{"compound": "MoZrCN", "space_group": "#123", "method": "DFT (PBEsol)", "c13 [GPa]": 110.1, "c33 [GPa]": 559.7, "c44 [GPa]": 121.6, "VRH Poisson's ratio": 0.253, "polycrystalline longitudinal elastic wave velocity vl [km/s]": 8.164, "transverse sound velocity vt of the polycrystalline aggregate [km/s]": 4.694}
{"compound": "TiSiC2", "space_group": "#156", "method": "DFT (LDA)", "c13 [GPa]": 115.5, "c33 [GPa]": 379.7, "c44 [GPa]": 40.26, "VRH Poisson's ratio": 0.327, "polycrystalline longitudinal elastic wave velocity vl [km/s]": 9.092, "transverse sound velocity vt of the polycrystalline aggregate [km/s]": 4.606}
{"compound": "SbBiSe2Te", "space_group": "#160", "method": "r2SCAN+D3(BJ)", "c13 [GPa]": 19.08, "c33 [GPa]": 35.87, "c44 [GPa]": 18.87, "VRH Poisson's ratio": 0.243}
{"compound": "CdSnS2", "space_group": "#160", "method": "DFT (LDA)", "c13 [GPa]": 21.94, "c33 [GPa]": 38.67, "c44 [GPa]": 11.12, "VRH Poisson's ratio": 0.333}
{"compound": "MgPb3", "space_group": "P-6m2", "method": "DFT (PBE)", "c13 [GPa]": 29.79, "c33 [GPa]": 49.34, "c44 [GPa]": 5.01, "VRH Poisson's ratio": 0.401, "polycrystalline longitudinal elastic wave velocity vl [km/s]": 2.315, "transverse sound velocity vt of the polycrystalline aggregate [km/s]": 0.940}
{"compound": "Tl2MoO6", "space_group": "#162", "method": "DFT (PBEsol)", "c13 [GPa]": 120.9, "c33 [GPa]": 211.9, "c44 [GPa]": 52.71, "VRH Poisson's ratio": 0.346, "polycrystalline longitudinal elastic wave velocity vl [km/s]": 5.234, "transverse sound velocity vt of the polycrystalline aggregate [km/s]": 2.540}
{"compound": "wurtzite CdS", "space_group": "P63mc", "method": "DFT (PBE)", "c13 [GPa]": 37.84, "c33 [GPa]": 86.01, "c44 [GPa]": 14.88, "VRH Poisson's ratio": 0.356, "polycrystalline longitudinal elastic wave velocity vl [km/s]": 4.091, "transverse sound velocity vt of the polycrystalline aggregate [km/s]": 1.936, "experiment": "C13 = 46.2 GPa (hexagonal, single crystal), C33 = 93.7 GPa (300 K), C44 = 14.89 GPa (quoted from Bolef et al.), Poisson's ratio = 0.38 (hexagonal, polycrystal, 293 K), longitudinal speed of sound = 4.24 km/s (wurtzite), transverse speed of sound = 1800 m/s (hexagonal, class 6mm, piezoelectrically stiffened shear mode v4D)"}
{"compound": "hcp Ag", "space_group": "P63/mmc", "method": "DFT (PBE)", "c13 [GPa]": 62.11, "c33 [GPa]": 151.6, "c44 [GPa]": 25.00, "VRH Poisson's ratio": 0.359, "polycrystalline longitudinal elastic wave velocity vl [km/s]": 3.559, "transverse sound velocity vt of the polycrystalline aggregate [km/s]": 1.668, "experiment": "Ag (Fm-3m): longitudinal speed of sound = 3.65 km/s (polycrystal, 295 K), transverse speed of sound = 1590 m/s (from measured elastic properties); Ag (phase not stated): Poisson's ratio = 0.37 (drawn, annealed)"}